Simulation summary

MACE-MPA-0 (machine-learned potential) run on HfTiAu8Zn6 (space group Cmmm), +1.2% uniaxial strain along [100] finished: strain energy = 0.190 meV atom⁻¹, applied uniaxial stress (σ > 0 for tension) = 0.299 GPa
DFT-PBEsol run on As2 Ge1 O8 Pb1 (space group C2/m) finished: Hill-averaged shear modulus G_H = 43.67 GPa, VRH-averaged elastic modulus E = 108.5 GPa, ν (Hill average) = 0.243, longitudinal sound velocity v_l (polycrystalline) = 4.717 km/s, polycrystalline shear wave velocity = 2.749 km/s
DFT-PBEsol run on CaV2O6 (space group C2/m), -2.4% biaxial strain in the (001) plane finished: atomic volume = 14.1 A^3/atom
DFT-r2SCAN run on Cu1 Ni5 P1 (space group P4/mmm), lattice fixed to that of Pt₅CuP finished: net spin moment = 0.23 μB/atom
DFT-PBEsol run on Fe5 Ni4 Pt4 (space group I4/m), pressure: 2 GPa finished: net spin moment = 1.35 μB/atom
MACE-MPA-0+D3(BJ) (machine-learned potential) run on Mg1 Se2 Zr1 (space group P6₃/mmc) (remark: without LO-TO splitting) finished: highest Γ-point phonon frequency = 245 cm⁻¹
MS1 run on Ge1 Rh2 Si1 Sr1 (space group I4mm) (remark: doubtful: it includes the strain energy of another functional's geometry) finished: relative energy E_rel (reference: Cm structure) = -1.30 meV atom⁻¹
DFT-HSE06 run on C1 Lu3 P1 (space group Cmcm) finished: lowest zone-center optical phonon frequency (negative if imaginary) = 57.32 cm⁻¹
AM05 run on Al1 Ta5 (space group C2/m) finished: density of states N(E) averaged over approximately E_F ± 0.2 eV = 0.827 states/eV per atom
DFT-PBEsol run on Ge2 La2 N2 Pd1 Pt1 (space group P4̄m2) finished: formation energy = -1.02 eV per atom
DFT-PBEsol run on Hf1 Rh1 Sn1 (space group Pnma) finished: density of states N(E) averaged over approximately E_F ± 0.4 eV = 0.564 states/eV per atom, Hill-averaged shear modulus G_H = 50.86 GPa, VRH-averaged elastic modulus E = 136.0 GPa, ν (Hill average) = 0.337, longitudinal sound velocity v_l (polycrystalline) = 4.185 km/s, polycrystalline shear wave velocity = 2.073 km/s
DFT-PBEsol run on MoCoGe (space group Pnma), at 4 GPa finished: computed band gap = 0.00 eV
DFT-r2SCAN run on Ga2 Ge1 N1 (space group P6₃/mmc) finished: a = 3.166 angstrom, unit-cell parameter c = 12.78 angstrom, density ρ = 6.767 g/cc, average distance from each atom to its closest neighbor = 2.317 angstrom, d_min(N–first shell) = 2.188 angstrom, maximum first-shell bond length around nitrogen = 2.188 angstrom
DFT-r2SCAN run on Co1 Hf4 Ni3 Si4 (space group Pmm2) finished: density ρ = 9.056 g/cc, average distance from each atom to its closest neighbor = 2.403 angstrom, a = 4.090 angstrom, unit-cell parameter b = 4.150 angstrom, unit-cell parameter c = 11.46 angstrom, mean radius of the first coordination shell around the hafnium site = 2.776 angstrom
HLE17 run on C₂₆H₁₀F₂N₄S₂ (space group P1̄), pressure: 3 GPa finished: computed band gap = 0.43 eV
DFT-r2SCAN run on Al1 Mn3 Ti2 (space group Cmmm) (remark: doubtful) finished: density of states N(E) averaged over approximately E_F ± 0.2 eV = 0.782 states/eV per atom, spin polarization near E_F = -27.45 %, largest on-site spin moment = 3.001 μB
DFT-r2SCAN run on O2 Si1 (space group Imma) finished: computed band gap = 2.83 eV; vs expt.: O2 Si1 (α-quartz, P3121): band gap = 8.9 eV
DFT-PBEsol run on CoPt2Cu (space group P4/mmm) finished: ν (Hill average) = 0.312, longitudinal sound velocity v_l (polycrystalline) = 4.812 km/s, polycrystalline shear wave velocity = 2.516 km/s, Θ_D (elastic) = 355.5 K
DFT-PBEsol run on CdSbS2Cl (space group C2/m) finished: formation energy = -0.63 eV per atom
DFT-r2SCAN run on Ga1 Hf2 Ni4 Zn1 (space group P3̄m1), +1.6% strain along [11̄00], no Poisson relaxation finished: average distance from each atom to its closest neighbor = 2.497 angstrom, d_min(Ga–first shell) = 2.442 angstrom, maximum first-shell bond length around gallium = 2.460 angstrom
SevenNet-0+D3(BJ) (machine-learned potential) run on Al1 Cu2 Ga1 S4 (space group I4̄) finished: atomic volume = 18.2 A^3/atom
DFT-r2SCAN run on Zr8C4S (space group P-4m2) finished: formation energy = -0.88 eV per atom
rev-vdW-DF2 run on Cl2 F6 Fe1 (space group R3̄), pressure: 6 GPa finished: atomic volume = 12.5 A^3/atom
DFT-r2SCAN run on Au4TeSe5 (space group I4/m), on the lattice of Ag4TeSe5 finished: optical reflectivity at a wavelength of 589 nm = 77.28 %, refractive index at a wavelength of 589 nm = 1.762, imaginary part of the refractive index at 589 nm = 4.836, refractive index at a wavelength of 193 nm = 0.742, imaginary part of the refractive index at 193 nm = 1.527
DFT-r2SCAN run on Sb4 Si1 Sn1 Zn2 (space group I4̄) finished: density ρ = 5.376 g/cc, average distance from each atom to its closest neighbor = 2.645 angstrom, a = 6.190 angstrom, unit-cell parameter c = 12.33 angstrom, mean distance between the antimony site and the 4 closest atoms = 2.679 angstrom
HSE06+D3 run on Hf3 Pt1 Se8 (space group P1) finished: maximum first-shell bond length around selenium = 2.730 angstrom
r²SCAN+rVV10 run on Cl6 Na2 Os1 (space group R3̄), (0001) biaxial strain, ε = -1.5% (remark: doubtful) finished: computed band gap = 0.23 eV
rVV10 run on AlB2-type CrB₂ finished: density of states N(E) averaged over approximately E_F ± 0.4 eV = 0.705 states/eV per atom, largest on-site spin moment = 1.359 μB; vs expt.: ordered moment = 0.5 μB (for Cr, in a cycloidal order, by neutron scattering, on a very thin sample)
DFT-r2SCAN run on Ge1 Sn1 (space group C2/m), (001) biaxial strain, ε = +1.6% finished: density of states N(E) averaged over approximately E_F ± 0.2 eV = 0.022 states/eV per atom, strain energy = 4.494 meV atom⁻¹, avg. in-plane stress (+ = tension) = 1.637 GPa
DFT (LDA) run on Ti5Co (space group Cmmm) finished: formation energy = -0.15 eV per atom
DFT (LDA) run on B2 Ba1 In2 O7 (space group Cmcm) finished: hole conductivity effective mass (directional harmonic mean) = 1.944 m0
DFT-r2SCAN run on Ge1 Li2 S4 Zn1 (space group Fmm2) finished: computed band gap = 2.60 eV; vs expt.: Ge1 Li2 S4 Zn1 (β, monoclinic, Pc): band gap = 3.49 eV